Simulation summary

tetragonal CdBaO2 (I-42d); DFT (PBE); volume: 19 Å³ per atom [experimental value: CdBaO2 (Pnma): volume 16.86 Å³/atom (diffraction)]
orthorhombic BaB2O4 (P212121); DFT (r2SCAN); volume: 12 Å³ per atom [experimental value: BaB2O4 (R3c): volume 13.85 Å³/atom (173 K, diffraction)]
rhombohedral Mg3O8 (R-3m); DFT (r2SCAN); volume: 11 Å³ per atom
V3S4 (C2/m); DFT (r2SCAN); volume: 17 Å³ per atom [experimental value: volume 15.62 Å³/atom (diffraction)]
hexagonal Na2Se2 (P63/mmc); DFT (r2SCAN); volume: 25 Å³ per atom
hexagonal OsHfAs (P-62m); DFT (r2SCAN); volume: 16 Å³ per atom
tetragonal Ni2Rb2Cs5F11 (I4mm); DFT (r2SCAN); volume: 20 Å³ per atom
KZnBi (P63/mmc); DFT (r2SCAN); volume: 34 Å³ per atom
monoclinic InSc2KSe4 (C2/m); r2SCAN+rVV10; volume: 25 Å³ per atom
trigonal AlCaNaF6 (P321); PBE0; volume: 13 Å³ per atom [experimental value: volume 12.95 Å³/atom (diffraction)]
O3-type CrNaS2; r2SCAN+rVV10; volume: 18 Å³ per atom [experimental value: volume 17.77 Å³/atom (300 K, diffraction)]
monoclinic Nb4O5Cl8 (C2); r2SCAN+rVV10; volume: 21 Å³ per atom
hexagonal Sn3Rh3Hf2 (P63/mcm); DFT (r2SCAN); volume: 19 Å³ per atom
trigonal TiSbTe2 (P-3m1); r2SCAN+D4; volume: 29 Å³ per atom
tetragonal WLiCsO4 (I-4); r2SCAN0; volume: 20 Å³ per atom
triclinic Mn3Cu2F10 (P1); r2SCAN+U; volume: 12 Å³ per atom
Mn2CrTiS6 (C2); DFT (r2SCAN); volume: 18 Å³ per atom
rhombohedral MnAgCl3 (R32); r2SCAN+rVV10; volume: 22 Å³ per atom
orthorhombic VZrP (Pnma); DFT (PBEsol); volume: 15 Å³ per atom [experimental value: volume 15.39 Å³/atom (diffraction)]
orthorhombic AuNa2As (Cmcm); HSEsol; volume: 22 Å³ per atom
10H-SiC (P3m1); DFT (r2SCAN); volume: 10 Å³ per atom [experimental value: volume 10.34 Å³/atom (diffraction)]
orthorhombic IrTiLiO4 (Imma); DFT (r2SCAN); volume: 11 Å³ per atom
K2LiCrF6 (P4/mmm); r2SCAN+U; volume: 13 Å³ per atom
Li5SeS2 (C2/m); DFT (r2SCAN); volume: 17 Å³ per atom